Computed values

* LaLuO3 (space group P3m1): SevenNet-0 (machine-learned potential) volume 14.8 Å³ per atom
* NiNbS4 (space group P-6m2): PBE+D3(BJ) volume 17.6 Å³ per atom
* TiAl3-type Pd3Ta: EAM (force field) volume 15.7 Å³ per atom [measured: volume 15.01 Å³/atom (diffraction)]
* Nb7Co6 (space group R-3m), -1% biaxial strain in the (0001) plane: PET-MAD-S 1.6 (machine-learned potential) volume 14.1 Å³ per atom